{"formula": "tetragonal Na3MoO4Cl", "sg": "#129", "case": "on the r2SCAN structure", "xc": "an optimally tuned hybrid with spin-orbit coupling", "calculated smallest valence-to-conduction band separation at the same k-point [eV]": 7.40}
{"formula": "monoclinic Li2In2SiSe6", "sg": "#9", "case": "on the r2SCAN+rVV10 structure", "xc": "QSGW with the vertex", "calculated smallest valence-to-conduction band separation at the same k-point [eV]": 3.23, "expt.": "band gap 2.54 eV (powder)"}
{"formula": "cubic scandium(III) fluoride (ScF3)", "sg": "#221", "xc": "revPBE+D3", "calculated smallest valence-to-conduction band separation at the same k-point [eV]": 6.68}
{"formula": "baghdadite (Ca3ZrSi2O9)", "xc": "PBEsol", "calculated smallest valence-to-conduction band separation at the same k-point [eV]": 4.74}
{"formula": "antigorite m = 17 (Mg48Si34O85(OH)62)", "xc": "revPBE+D3", "calculated smallest valence-to-conduction band separation at the same k-point [eV]": 4.58}
{"formula": "barite-type barium chromate(VI)", "case": "on the r2SCAN structure", "xc": "DD-r2SCANH with spin-orbit coupling", "calculated smallest valence-to-conduction band separation at the same k-point [eV]": 5.77, "expt.": "band gap 2.63 eV"}
{"formula": "tetragonal TlS", "sg": "I4/mcm", "xc": "HSE06", "calculated smallest valence-to-conduction band separation at the same k-point [eV]": 1.62, "expt.": "TlS (α-NaFeO2 type, R-3m): optical gap 1.0 eV (normal conditions, approximate, optical absorption)"}
{"formula": "Hg2SO4", "sg": "P2/c", "xc": "r²SCAN", "calculated smallest valence-to-conduction band separation at the same k-point [eV]": 3.22}
{"formula": "cubic elpasolite Cs2KMnF6", "xc": "r2SCAN0", "calculated smallest valence-to-conduction band separation at the same k-point [eV]": 4.93}
{"formula": "galena (PbS)", "sg": "Fm-3m", "xc": "optB86b-vdW", "calculated smallest valence-to-conduction band separation at the same k-point [eV]": 0.41, "expt.": "smallest direct gap 0.41 eV (rocksalt, 300 K, direct)"}
{"formula": "tetragonal KAg2SbS4", "sg": "#121", "xc": "PBE", "calculated smallest valence-to-conduction band separation at the same k-point [eV]": 1.12}
{"formula": "orthorhombic disilver chromate", "case": "on the r2SCAN structure", "xc": "PBE0", "calculated smallest valence-to-conduction band separation at the same k-point [eV]": 3.30}
{"formula": "beta-gallium monosulfide", "sg": "#194", "xc": "PBE0", "calculated smallest valence-to-conduction band separation at the same k-point [eV]": 3.81, "expt.": "smallest direct gap 2.8 eV (298 K, approximate one-photon absorption edge)"}
{"formula": "orthorhombic silicon(IV) selenide", "case": "on the r2SCAN+rVV10 structure", "xc": "G0W0@r2SCAN", "calculated smallest valence-to-conduction band separation at the same k-point [eV]": 3.73}
{"formula": "monoclinic Na2CdSnS4", "sg": "#5", "xc": "HSE06+D3", "calculated smallest valence-to-conduction band separation at the same k-point [eV]": 3.08}
{"formula": "tetragonal palladium monoselenide (PdSe)", "sg": "#135", "xc": "optB86b-vdW", "calculated smallest valence-to-conduction band separation at the same k-point [eV]": 0.29}